First-principles data

compound  space group  system  functional  remark  result  expt.
orthorhombic Ti6W5Al  Immm, #71  uniaxially strained by -3% along [100]  r²SCAN  -  calculated VBM–CBM gap 0.00 eV  -
chalcopyrite ZnSnP2  I-42d, #122  -1% (001) biaxial strain  B3LYP  -  lowest photon energy hν with α ≥ 10 μm⁻¹ 2.791 eV; R(589 nm) 30.70 %; refractive index at a wavelength of 589 nm 3.480; optical constant k at λ = 589 nm 0.132; refractive index at a wavelength of 193 nm 2.033; optical constant k at λ = 193 nm 2.903  -
Cs4Li3AgTi2Te8  C2  -  PET-OMat-S (machine-learned potential)  -  V/N 37.8 Å³/atom  -
monoclinic La5Pb4  C2/m, #12  -  GGA-PBEsol  -  calculated VBM–CBM gap 0.00 eV  -
monoclinic Sr3CaZn4O8  Pm, #6  -  r²SCAN  -  V/N 13.4 Å³/atom  -
YFeI  P-3m1  -  r2SCAN+D3(BJ)  -  calculated VBM–CBM gap 0.00 eV  -
monoclinic LiGaSTe  Cc, #9  -  HSE  -  V/N 24.6 Å³/atom  -
tetragonal KBaAgHfS4  P-42c, #112  -  DFT-LDA  -  average electron effective mass 0.72 m0  -
ε-In2S3  -  uniaxially strained by -1% along [11-20]  GLLB-SC  -  calculated VBM–CBM gap 1.60 eV  unstrained In2S3 (I41/amd): band gap = 2.12 eV (powder, optical characterisation)
cubic CuBGe4N4  P-43m, #215  -  SCAN  doubtful: it includes the strain energy of another functional's geometry  formation energy per atom 1.44 eV per atom  -
tetragonal Sr6AgIn  I4/mmm, #139  uniaxially strained by -1.5% along [110]  MACE-MPA-0 (machine-learned potential)  -  elastic strain energy 0.854 meV per atom; σ_uniaxial (tensile > 0) -0.428 GPa  -
HgGeH6  Fm-3m  -  HSE  -  calculated VBM–CBM gap 0.00 eV  -
CaCuBi  P63/mmc  -  GGA-PBEsol  -  calculated VBM–CBM gap 0.00 eV  -
rhombohedral AlB4NP4  R3m, #160  under an applied pressure of 5 GPa  SG4  -  density of states N(E) averaged over approximately EF ± 0.2 eV 0.242 states/eV per atom  -
orthorhombic W5Co  Cmmm, #65  uniaxially strained by -2.25% along [100]  HSE  -  calculated VBM–CBM gap 0.00 eV  -
cubic Al3S4  P-43m, #215  -  HSE  doubtful: it includes the strain energy of another functional's geometry  formation energy per atom -0.95 eV per atom  -